DFT results

C8H5FN2O6 in P-1 / v2-sregTM (remark: doubtful) / hole mass (harmonic mean over directions) 8.379 m_e
Sb2O3 in P6_3mc, no. 186 / r²SCAN / hole mass (harmonic mean over directions) 0.976 m_e
CdHg3Mg4S2Se6 in Cm, -1% uniaxial strain along [010] / r²SCAN / hole mass (harmonic mean over directions) 0.282 m_e / energy relative to the unstrained cell 0.400 meV/atom / uniaxial stress, positive in tension -0.454 GPa
Ba2Si3O8 in P2_1, no. 4, biaxial ε∥ = +1.5%, (001) plane / r2SCAN+D3(BJ)-ATM (remark: doubtful) / hole mass (harmonic mean over directions) 5.102 m_e
As2S2Se in R-3m, no. 166, biaxial ε∥ = +0.75%, (0001) plane / SOGGA / hole mass (harmonic mean over directions) 0.581 m_e
AgAlTiSe4 in I-4, no. 82 / r²SCAN / hole mass (harmonic mean over directions) 1.154 m_e
wurtzite ZnS, under +3.6% shear between [1-100] and [11-20] / PBEsol+D3(BJ) / hole mass (harmonic mean over directions) 0.428 m_e [measured: unstrained ZnS (P63mc): hole mass 0.49 m_e (in the basal plane, top)]
Pb2GeO4 in I4/mmm, no. 139 / PBEsol (remark: doubtful) / hole mass (harmonic mean over directions) 0.762 m_e
ordered CuIn0.5Al0.5S1.5Te0.25Se0.25 in P1, no. 1, at p = 1.5 GPa / r²SCAN / hole mass (harmonic mean over directions) 0.482 m_e
La2YIn3S6 in C2/m, no. 12, biaxial ε∥ = +1.5%, (010) plane / r²SCAN / hole mass (harmonic mean over directions) 0.379 m_e / energy relative to the unstrained cell 3.069 meV/atom / mean in-plane stress, positive in tension 1.203 GPa
Cu2GeSe3 in Cmc2_1, no. 36 / TASK / hole mass (harmonic mean over directions) 0.630 m_e [measured: Cu2GeSe3 (Imm2): hole mass 0.4 m_e]
Be8CoIrAl2 in P-4m2, no. 115, under uniaxial strain of +0.5% in the [100] direction / r²SCAN / hole mass (harmonic mean over directions) 0.295 m_e / energy relative to the unstrained cell 0.262 meV/atom / uniaxial stress, positive in tension 1.919 GPa
Li2SnO3 in Cmc2_1, no. 36 / PBEsol / hole mass (harmonic mean over directions) 1.269 m_e / shear modulus (Hill average) 26.95 GPa / Young's modulus (Hill average) 70.36 GPa / Poisson's ratio (Hill average) 0.306 / longitudinal speed of sound in a polycrystal 4.795 km/s
ordered Cd2Sn0.5Si0.5O4 in P2/m, no. 10 / mBJ (remark: doubtful) / hole mass (harmonic mean over directions) 5.518 m_e
N in P63/mmc, -2% biaxial strain in the (0001) plane / GLLB-SC (remark: doubtful) / hole mass (harmonic mean over directions) 3.485 m_e
Y4S3O4 in Amm2, no. 38, at p = 3 GPa / vdW-DF-cx / hole mass (harmonic mean over directions) 0.895 m_e
BeGa2Te4 in I-4, no. 82, biaxial ε∥ = +2%, (001) plane / PBEsol (remark: doubtful: the result may have an error that comes from the set-up or the analysis) / hole mass (harmonic mean over directions) 0.304 m_e
thortveitite-type Zn2V2O7, (001) in-plane biaxial strain of -4.5%, no out-of-plane cell relaxation / r²SCAN / hole mass (harmonic mean over directions) 2.203 m_e / energy relative to the unstrained cell 45.05 meV/atom / mean in-plane stress, positive in tension -14.50 GPa
monoclinic benzene (C6H6) in P21/c, -3% biaxial strain in the (001) plane / optB88-vdW (remark: doubtful) / hole mass (harmonic mean over directions) 2.398 m_e
Rb3AlF6 in I4/mmm, no. 139, in the Cs3AlF6 lattice / vdW-DF-cx (remark: doubtful) / hole mass (harmonic mean over directions) 7.001 m_e
ZnNi2Br6 in P-31m, no. 162, in the CdNi2Br6 lattice / SCAN (remark: doubtful) / hole mass (harmonic mean over directions) 1.120 m_e
C8H8ClNO6 in P-1, at 4 GPa / HSE06+D3 (remark: doubtful) / hole mass (harmonic mean over directions) 2.911 m_e
ordered ZnSe0.2Te0.8 in Cm, no. 8, under uniaxial strain of +2% in the [001] direction / PBEsol / hole mass (harmonic mean over directions) 0.185 m_e / energy relative to the unstrained cell 2.605 meV/atom / uniaxial stress, positive in tension 1.641 GPa
MgSiN2 in Cm, no. 8, in the MgGeN2 lattice / r²SCAN (remark: doubtful) / hole mass (harmonic mean over directions) 1.462 m_e
ordered Si1.5Ge0.5C in Cmc2_1, no. 36, under uniaxial strain of +0.5% in the [100] direction / PBEsol / hole mass (harmonic mean over directions) 0.674 m_e / energy relative to the unstrained cell 0.250 meV/atom / uniaxial stress, positive in tension 1.476 GPa
CdI2-type HfS2, under uniaxial strain of -2% in the [0001] direction / r²SCAN / hole mass (harmonic mean over directions) 0.770 m_e
CdZnSnO4 in Pmma, no. 51, -3% axial strain along [001] at fixed cross-section / r²SCAN (remark: doubtful) / hole mass (harmonic mean over directions) 3.046 m_e
Zn2HgS2Te in Cm, no. 8 / WC / hole mass (harmonic mean over directions) 0.179 m_e
ordered MgSe0.125Te0.875 in R3m, no. 160 / PBEsol / hole mass (harmonic mean over directions) 0.520 m_e
ScGaBr6 in Fm-3m, no. 225 / r²SCAN (remark: doubtful) / hole mass (harmonic mean over directions) 1.066 m_e
wurtzite-kesterite Ag2ZnSiS4, under uniaxial strain of +1% in the [001] direction / PBEsol+D3 / hole mass (harmonic mean over directions) 0.913 m_e
pyrochlore Sc2Si2O7 in Fd-3m, no. 227, under +4.5% shear between [001] and [110] / PBEsol (remark: doubtful) / hole mass (harmonic mean over directions) 1.368 m_e